Computed values

Formula  Space group  System  Functional  Remark  Result  measured
SrPt2CuSi2  P-3m1  Pb substituting for Si, 1 in 8  r2SCAN+SOC  doubtful: it includes the strain energy of another functional's geometry  substitution energy E_sub 1.37 eV  -
VIr2Al8  Immm  (001) surface, 16.6 Å film  DFT (LDA)  -  electronic DOS in a window of about ±0.2 eV centered on the Fermi energy 0.389 states/eV per atom  -
BaSiTe3  P-1  (100) surface, 5.6 Å film  PBEsol+D3(BJ)  doubtful: it includes the strain energy of another functional's geometry  surface formation energy 0.32 J/m²  -
Co1 Ru1 Sc1 Zr1  P4mm  (110) slab, 6.7 Å thick  hybrid DFT (HSE06)  doubtful  largest atomic spin magnetic moment 1.682 μB  -
ZrTaSi  P4/nmm  (100) surface, 5.7 Å film  hybrid DFT (HSE06)  -  electronic DOS in a window of about ±0.2 eV centered on the Fermi energy 0.741 states/eV per atom  -
ZrRhNiIn  F-43m  neutral Rh vacancy, 32-atom cell, from the pure elements  r2SCAN+rVV10+SOC  -  defect formation enthalpy ΔH_f 1.30 eV  -
YScIr  Pnma  (001) surface, 4.3 Å film  vdW-DF3-opt2  -  calculated band-gap energy 0.00 eV  -
As2 Ca1 Co2  P4/nmm  -  DFT (LDA)  -  electronic DOS in a window of about ±0.2 eV centered on the Fermi energy 0.669 states/eV per atom; spin polarization near the Fermi level 9.31 %; largest atomic spin magnetic moment 0.449 μB  As2 Ca1 Co2 (I4/mmm): ordered moment 0.37 μB (for Co, 10 K, saturation magnetisation)
Mo3 N4 Ta2 W1  P4mm  (110) slab, 8.5 Å thick  r2SCAN+SOC  -  electronic DOS in a window of about ±0.2 eV centered on the Fermi energy 0.388 states/eV per atom  -
spinel nickel orthogermanate  -  hydrogen at the oxygen position (H_{O}), 1 out of 16  r2SCANh  -  calculated largest gap near E_F 2.075 eV; calculated E_LUMO − E_HOMO 2.075 eV; net spin magnetization integrated over the cell 15 μB; largest atomic spin magnetic moment 1.728 μB  -
S1 Te1 W1  -  niobium at the tungsten position (Nb_{W}) (6-fold site) in a sheet, 1 out of 12  DFT (r2SCAN)  -  substitution energy E_sub -1.16 eV  -
Ag1 Cs2 Li1 Te4 Ti1  P2  -  hybrid DFT (HSE06)  -  calculated band-gap energy 1.91 eV  -
Ba2 Pd4 S7 Sb1  Cm  two dopants in close proximity  hybrid DFT (HSE06)  -  calculated largest gap near E_F 0.526 eV; calculated E_LUMO − E_HOMO 0.526 eV  -
Br1 Ca1 H1 S1  P6_3mc  (11-20) slab, 6.5 Å thick  DFT (LDA)  doubtful: it includes the strain energy of another functional's geometry  surface formation energy 0.40 J/m²  -
Cr1 Nb1 O6 Sr2  C2/m  neutral strontium vacancy (V_{Sr}), 30-site supercell  hybrid DFT (HSE06)  not the ground state  calculated largest gap near E_F 1.190 eV; calculated E_LUMO − E_HOMO 0.000 eV; net spin magnetization integrated over the cell 7 μB; largest atomic spin magnetic moment 2.222 μB  undoped Cr1 Nb1 O6 Sr2 (Fm-3m): band gap 2.36 eV (diffuse reflectance)
Al1 Fe2 Zn1  I-4m2  (100) slab, 5.4 Å thick  hybrid DFT (HSE06)  -  electronic DOS in a window of about ±0.2 eV centered on the Fermi energy 0.244 states/eV per atom; largest atomic spin magnetic moment 3.137 μB  -